First-principles data

chalcopyrite MgSiAs2 [I-42d] (+0.8% biaxial strain in the (100) plane) was studied in PET-OMAD-S+D3(BJ) (machine-learned potential), where its κ_l,avg (300 K) equals 6.086 W/m·K, its lattice contribution to the thermal conductivity normal to the c axis at 300 K equals 6.204 W/m·K, its lattice thermal conductivity in the c direction at 300 K equals 5.851 W/m·K and its directionally averaged lattice thermal conductivity at 300 K without isotope scattering equals 6.141 W/m·K.
Within r2SCAN meta-GGA, CdHgTe2 [I-42d] (remark: doubtful: two programs disagree under PBEsol) is found to have a κ_l,avg (300 K) of 1.163 W/m·K, a lattice contribution to the thermal conductivity normal to the c axis at 300 K of 1.191 W/m·K and a directionally averaged lattice thermal conductivity at 300 K without isotope scattering of 1.166 W/m·K.
MgZnO2 [I41/amd] (at a pressure of 2.5 GPa) was studied in PET-OMAD-S (machine-learned potential), where its κ_l,avg (300 K) equals 13.55 W/m·K, its lattice contribution to the thermal conductivity normal to the c axis at 300 K equals 13.44 W/m·K, its lattice thermal conductivity in the c direction at 300 K equals 13.78 W/m·K and its directionally averaged lattice thermal conductivity at 300 K without isotope scattering equals 13.74 W/m·K.
Experimentally, unstrained CoAs2 (P21/c) has a thermal conductivity of 11.7 W/(m K) (polycrystal, 300 K, total thermal conductivity). Within PET-OMat-S (machine-learned potential), clinosafflorite (CoAs2) (uniaxial strain ∥ [010]: +1%) is found to have a κ_l,avg (300 K) of 17.54 W/m·K and a directionally averaged lattice thermal conductivity at 300 K without isotope scattering of 17.54 W/m·K.
Within PET-MAD-S 1.6 (machine-learned potential), CdZnO2 [Pmn21] is found to have a κ_l,avg (300 K) of 9.038 W/m·K and a directionally averaged lattice thermal conductivity at 300 K without isotope scattering of 9.315 W/m·K.
As measured, AlTaO4 (C2/m) has a thermal conductivity of 3.9 W/(m K) (polycrystal, 94.5% dense, 298 K, laser flash with DSC heat capacity). AlTaO4 [P2/c] was studied in PET-OMat-S (machine-learned potential), where its κ_l,avg (300 K) equals 9.546 W/m·K and its directionally averaged lattice thermal conductivity at 300 K without isotope scattering equals 9.553 W/m·K.
Al4PAs3 [R3m] ((0001) biaxial strain, ε = +1%) was studied in PET-OMAD-S (machine-learned potential), where its κ_l,avg (300 K) equals 41.23 W/m·K, its lattice contribution to the thermal conductivity normal to the c axis at 300 K equals 46.41 W/m·K and its directionally averaged lattice thermal conductivity at 300 K without isotope scattering equals 41.23 W/m·K.
zinc-blende MgSe was studied in DFT (PBEsol), where its κ_l,avg (300 K) equals 17.99 W/m·K and its directionally averaged lattice thermal conductivity at 300 K without isotope scattering equals 19.27 W/m·K.
TeO3 [Pnna] was studied in PET-OMAD-S+D3(BJ) (machine-learned potential), where its κ_l,avg (300 K) equals 12.02 W/m·K and its directionally averaged lattice thermal conductivity at 300 K without isotope scattering equals 12.27 W/m·K.
Within r2SCAN meta-GGA, Sc2GaCu3O6 [C2/m] is found to have a κ_l,avg (300 K) of 16.91 W/m·K and a directionally averaged lattice thermal conductivity at 300 K without isotope scattering of 17.10 W/m·K.
ScInAlN3 [P3m1] (uniaxial strain ∥ [1-100]: -1.5%) was studied in PET-MAD-S 1.6 (machine-learned potential), where its κ_l,avg (300 K) equals 9.624 W/m·K, its lattice contribution to the thermal conductivity normal to the c axis at 300 K equals 9.720 W/m·K, its lattice thermal conductivity in the c direction at 300 K equals 9.430 W/m·K and its directionally averaged lattice thermal conductivity at 300 K without isotope scattering equals 9.631 W/m·K.
Al3NAs2 [I-4m2] (at a pressure of 8 GPa) was studied in PET-OMat-S+D3(BJ) (machine-learned potential), where its κ_l,avg (300 K) equals 19.72 W/m·K, its lattice contribution to the thermal conductivity normal to the c axis at 300 K equals 24.41 W/m·K and its directionally averaged lattice thermal conductivity at 300 K without isotope scattering equals 19.72 W/m·K.
Within PET-OMat-S+D3(BJ) (machine-learned potential), AgAlSnSe4 [I-4] is found to have a κ_l,avg (300 K) of 1.864 W/m·K, a lattice contribution to the thermal conductivity normal to the c axis at 300 K of 1.784 W/m·K, a lattice thermal conductivity in the c direction at 300 K of 2.024 W/m·K and a directionally averaged lattice thermal conductivity at 300 K without isotope scattering of 1.881 W/m·K.
Al4As3Sb [Pmm2] (at a pressure of 1.5 GPa) was studied in PET-OMAD-S+D3(BJ) (machine-learned potential), where its κ_l,avg (300 K) equals 30.38 W/m·K and its directionally averaged lattice thermal conductivity at 300 K without isotope scattering equals 30.68 W/m·K.
Within PET-MAD-S 1.6+D3(BJ) (machine-learned potential), SiSn [P63mc] (at a pressure of 1 GPa) is found to have a κ_l,avg (300 K) of 53.74 W/m·K, a lattice contribution to the thermal conductivity normal to the c axis at 300 K of 53.46 W/m·K, a lattice thermal conductivity in the c direction at 300 K of 54.32 W/m·K and a directionally averaged lattice thermal conductivity at 300 K without isotope scattering of 61.75 W/m·K.
When unstrained AlAs (F-43m) is measured, the thermal conductivity is 91 W/(m K) (300 K, handbook value). When unstrained AlAs (zincblende, F-43m) is measured, the thermal conductivity is 91 W/(m K) (298 K). Within PET-MAD-S 1.6 (machine-learned potential), wurtzite AlAs [P63mc] (uniaxial strain ∥ [0001]: +1.2%) is found to have a κ_l,avg (300 K) of 86.75 W/m·K, a lattice contribution to the thermal conductivity normal to the c axis at 300 K of 86.27 W/m·K, a lattice thermal conductivity in the c direction at 300 K of 87.69 W/m·K and a directionally averaged lattice thermal conductivity at 300 K without isotope scattering of 86.75 W/m·K.
As measured, TiO2 (rutile, P42/mnm) has a thermal conductivity of 6.7 W/(m K). Within PET-OMat-S+D3(BJ) (machine-learned potential), TiO2 [Pnma] is found to have a κ_l,avg (300 K) of 8.402 W/m·K and a directionally averaged lattice thermal conductivity at 300 K without isotope scattering of 8.436 W/m·K.
In experiments on unstrained Se (P3121), the thermal conductivity is 2 W/(m K) (298 K), the thermal conductivity is 1.37 W/(m K) (in the basal plane, 273.2 K) and the thermal conductivity is 4.52 W/(m K) (along c, 300 K, compiled reference value). trigonal Se (uniaxial strain ∥ [0001]: +3%) was studied in PET-MAD-S 1.6+D3(BJ) (machine-learned potential), where its κ_l,avg (300 K) equals 1.867 W/m·K, its lattice contribution to the thermal conductivity normal to the c axis at 300 K equals 0.663 W/m·K, its lattice thermal conductivity in the c direction at 300 K equals 4.275 W/m·K and its directionally averaged lattice thermal conductivity at 300 K without isotope scattering equals 1.894 W/m·K.
Al3PAsSb [C2221] (at a pressure of 4.5 GPa) was studied in PET-OMat-S+D3(BJ) (machine-learned potential), where its κ_l,avg (300 K) equals 21.92 W/m·K and its directionally averaged lattice thermal conductivity at 300 K without isotope scattering equals 22.15 W/m·K.
Experimentally, CdSe (hexagonal, P63mc) has a thermal conductivity of 6.9 W/(m K) (single crystal, along c, undoped). Experimentally, unstrained CdSe (hexagonal, P63mc) has a thermal conductivity of 0.09 W/(cm K). Experimentally, unstrained CdSe (hexagonal, point group 6mm, P63mc) has a thermal conductivity of 6.2 W/(m K) (single crystal, in the basal plane, 293 K). wurtzite CdSe [P63mc] (+0.5% biaxial strain in the (10-10) plane) was studied in PET-OMat-S (machine-learned potential), where its κ_l,avg (300 K) equals 8.273 W/m·K, its lattice contribution to the thermal conductivity normal to the c axis at 300 K equals 8.159 W/m·K, its lattice thermal conductivity in the c direction at 300 K equals 8.499 W/m·K and its directionally averaged lattice thermal conductivity at 300 K without isotope scattering equals 8.435 W/m·K.
Within PET-OMat-S (machine-learned potential), Ga3B2As5 [R3m] is found to have a κ_l,avg (300 K) of 17.09 W/m·K, a lattice contribution to the thermal conductivity normal to the c axis at 300 K of 19.23 W/m·K and a directionally averaged lattice thermal conductivity at 300 K without isotope scattering of 17.45 W/m·K.
Within DFT (PBEsol), Cu2GeO2 [C2/c] (remark: doubtful) is found to have a κ_l,avg (300 K) of 1.583 W/m·K and a directionally averaged lattice thermal conductivity at 300 K without isotope scattering of 1.589 W/m·K.
Within PET-OMat-S+D3(BJ) (machine-learned potential), BiSBr [P3m1] is found to have a κ_l,avg (300 K) of 2.975 W/m·K, a lattice contribution to the thermal conductivity normal to the c axis at 300 K of 4.090 W/m·K, a lattice thermal conductivity in the c direction at 300 K of 0.745 W/m·K and a directionally averaged lattice thermal conductivity at 300 K without isotope scattering of 2.988 W/m·K.
AlTe [R3m] was studied in PET-MAD-S 1.6+D3(BJ) (machine-learned potential), where its κ_l,avg (300 K) equals 19.24 W/m·K, its lattice contribution to the thermal conductivity normal to the c axis at 300 K equals 27.88 W/m·K, its lattice thermal conductivity in the c direction at 300 K equals 1.959 W/m·K and its directionally averaged lattice thermal conductivity at 300 K without isotope scattering equals 21.87 W/m·K.
BaSrTe2 [P4/mmm] (at 2 GPa) was studied in PET-OMAD-S (machine-learned potential), where its κ_l,avg (300 K) equals 7.423 W/m·K, its lattice contribution to the thermal conductivity normal to the c axis at 300 K equals 7.866 W/m·K, its lattice thermal conductivity in the c direction at 300 K equals 6.537 W/m·K and its directionally averaged lattice thermal conductivity at 300 K without isotope scattering equals 7.550 W/m·K.
When AlN (P63mc) is measured, the thermal conductivity is 260 W/(m K) (ceramic, >99.8% purity), the thermal conductivity is 2.85 W/(cm K) (2H) and the thermal conductivity is 285 W/(m K) (300 K). Within PET-OMat-S+D3(BJ) (machine-learned potential), wurtzite AlN [P63mc] is found to have a κ_l,avg (300 K) of 317.7 W/m·K, a lattice contribution to the thermal conductivity normal to the c axis at 300 K of 322.2 W/m·K, a lattice thermal conductivity in the c direction at 300 K of 308.6 W/m·K and a directionally averaged lattice thermal conductivity at 300 K without isotope scattering of 318.1 W/m·K.
In4As3Sb [P-4m2] was studied in PET-OMAD-S (machine-learned potential), where its κ_l,avg (300 K) equals 9.188 W/m·K, its lattice contribution to the thermal conductivity normal to the c axis at 300 K equals 9.873 W/m·K, its lattice thermal conductivity in the c direction at 300 K equals 7.818 W/m·K and its directionally averaged lattice thermal conductivity at 300 K without isotope scattering equals 9.210 W/m·K.
In4CN2O [I-42m] was studied in PET-OMAD-S (machine-learned potential) (remark: metallic, and in good metals electrons carry most of the heat; the lattice part leaves out scattering by electrons, so may be too high), where its κ_l,avg (300 K) equals 42.03 W/m·K, its lattice contribution to the thermal conductivity normal to the c axis at 300 K equals 42.80 W/m·K, its lattice thermal conductivity in the c direction at 300 K equals 40.50 W/m·K and its directionally averaged lattice thermal conductivity at 300 K without isotope scattering equals 42.26 W/m·K.
LaSO [I4/mmm] was studied in PET-OMAD-S+D3(BJ) (machine-learned potential), where its κ_l,avg (300 K) equals 3.913 W/m·K, its lattice contribution to the thermal conductivity normal to the c axis at 300 K equals 5.053 W/m·K, its lattice thermal conductivity in the c direction at 300 K equals 1.633 W/m·K and its directionally averaged lattice thermal conductivity at 300 K without isotope scattering equals 3.928 W/m·K.
Within r2SCAN meta-GGA, MgZn2SSe2 [I-4m2] (+3% biaxial strain in the (100) plane) is found to have a κ_l,avg (300 K) of 10.95 W/m·K, a lattice contribution to the thermal conductivity normal to the c axis at 300 K of 12.47 W/m·K and a directionally averaged lattice thermal conductivity at 300 K without isotope scattering of 11.36 W/m·K.
Within PET-OMat-S+D3(BJ) (machine-learned potential), Al6As5Sb [P3m1] ((0001) biaxial strain, ε = +1.5%) is found to have a κ_l,avg (300 K) of 30.03 W/m·K, a lattice contribution to the thermal conductivity normal to the c axis at 300 K of 35.86 W/m·K, a lattice thermal conductivity in the c direction at 300 K of 18.36 W/m·K and a directionally averaged lattice thermal conductivity at 300 K without isotope scattering of 30.20 W/m·K.
LiNbRhTl [F-43m] was studied in r2SCAN meta-GGA, where its κ_l,avg (300 K) equals 7.805 W/m·K and its directionally averaged lattice thermal conductivity at 300 K without isotope scattering equals 7.845 W/m·K.